First-principles data

formula  space group  system  theory  remark  result  measured
orthorhombic ordered KNa0.5Li0.5ZnTe2  No. 21  -  HSE06  -  calculated minimum direct band gap 2.196 eV  -
cubic VAu3Te4  No. 215  in the unit cell of Ag3VTe4  HISS  -  calculated minimum direct band gap 1.317 eV  -
trigonal Al2BP2As  No. 156  -  HSE06  -  calculated minimum direct band gap 2.081 eV  -
tetragonal HgLi2GeTe4  No. 121  -  r2SCAN  -  calculated minimum direct band gap 0.802 eV  -
Ca3SnS4  P4/mmm  -  LDA  -  calculated minimum direct band gap 0.416 eV  -
tetragonal LuSb2O4Cl  No. 123  +2.4% biaxial strain in (100), no Poisson relaxation  LC-ωPBE  -  calculated minimum direct band gap 7.066 eV  -
cubic ZrAu3NaSe4  No. 215  -  HSE06  -  calculated minimum direct band gap 1.206 eV  -
BaMg2SeS2  Immm  +1.5% uniaxial strain along [001]  PBEsol  -  calculated minimum direct band gap 1.648 eV  -
monoclinic Nb2LuLaO8  No. 8  +1% equibiaxial strain in (001)  r2SCAN  -  calculated minimum direct band gap 3.491 eV  -
BeO  P42/mnm  -1.2% biaxial strain in the (100) plane  RS-DDH  -  calculated minimum direct band gap 10.77 eV  unstrained BeO (wurtzite, P63mc): band gap = 10.59 eV
rhombohedral Pb3Cd2S2Te3  No. 160  -  PBEsol  doubtful: the gap is so narrow that the bands may be crossed or inverted  calculated minimum direct band gap 0.223 eV  -
SnGe4Se4Te  R3m  +1.5% biaxial strain in the (0001) plane  HSE06  -  calculated minimum direct band gap 0.718 eV; ΔE vs. the undeformed cell 3.031 meV atom⁻¹; mean in-plane stress σ_∥ (positive = tensile) 1.292 GPa  -
CaMg2N2  P-3m1  -0.75% uniaxial strain along [0001]  MN15-L  -  calculated minimum direct band gap 2.581 eV  unstrained CaMg2N2 (P-3m1): band gap = 3.25 eV (powder, optical reflectance)
trigonal ordered Cd0.5Hg0.5S  No. 156  +2.4% biaxial strain in (0001), no Poisson relaxation  LDA  doubtful: the gap is so narrow that the bands may be crossed or inverted  calculated minimum direct band gap 0.096 eV  -
monoclinic LaAg5Ba2Se5S  No. 8  -  DD-RSH-CAM+SOC  -  calculated minimum direct band gap 2.437 eV  -
rhombohedral ordered In0.5Ga0.5AlO3  No. 148  uniaxial ε_[0001] = +1%, ε_⊥ = 0  HISS  -  calculated minimum direct band gap 6.218 eV  -
rhombohedral magnesium telluride  No. 166  +1% biaxial strain in (0001), no Poisson relaxation  DD-r2SCANH  -  calculated minimum direct band gap 3.519 eV  unstrained MgTe (F-43m): band gap = 3.67 eV (2 K)
Ag2PbCdCl6  R3  -  GW (G0W0@r2SCAN)  -  calculated minimum direct band gap 4.659 eV  -
orthorhombic Be2AsN3  No. 36  -  evGW0@r2SCAN  -  calculated minimum direct band gap 5.806 eV  -
tetragonal Al4N3P  No. 121  in the unit cell of Ga4N3P  HSE12  -  calculated minimum direct band gap 2.515 eV  -
BaAu2SiTe3Se  P1  +0.8% uniaxial strain along [100]  LDA  -  calculated minimum direct band gap 0.821 eV  -
monoclinic ordered Na0.5Li1.5SrS2  No. 8  -  HSE06  -  calculated minimum direct band gap 4.482 eV  -
tetragonal Hf2Sc2O5Se2  No. 139  -  HSE06  -  calculated minimum direct band gap 2.314 eV  -
rhombohedral BaGe2I6  No. 166  -  rev-vdW-DF2  -  calculated minimum direct band gap 1.958 eV  -
CuAu-I Ga0.5Al0.5As  -  at 2 GPa  DD-PBE0  -  calculated minimum direct band gap 1.746 eV  -
orthorhombic Zn2HgSeTe2  No. 44  -  HSE06  -  calculated minimum direct band gap 1.274 eV  -
tetragonal Al2InN3  No. 119  +1% biaxial strain in (001), no Poisson relaxation  HSE06  -  calculated minimum direct band gap 2.840 eV  -
beta-tungstic oxide  No. 60  under uniaxial strain of +0.5% in the [100] direction  r2SCAN  -  calculated minimum direct band gap 1.951 eV  unstrained WO3 (P21/c): smallest direct gap = 3.5 eV (direct optical gap, photoelectrochemical)
Ga3P2Sb  I-4m2  at 3 GPa  HSE06  -  calculated minimum direct band gap 1.349 eV  Ga3P2Sb (alloy, F-43m): band gap = 1.65 eV (film)
alpha-NSe  -  at 0.5 GPa  HSE12s  -  calculated minimum direct band gap 2.708 eV  -
Ti6Ga2O  Fm-3m  -  TPSSh  doubtful  calculated minimum direct band gap 0.499 eV  -
cubic calcium peroxide  No. 205  -  HLE16  -  calculated minimum direct band gap 4.139 eV  -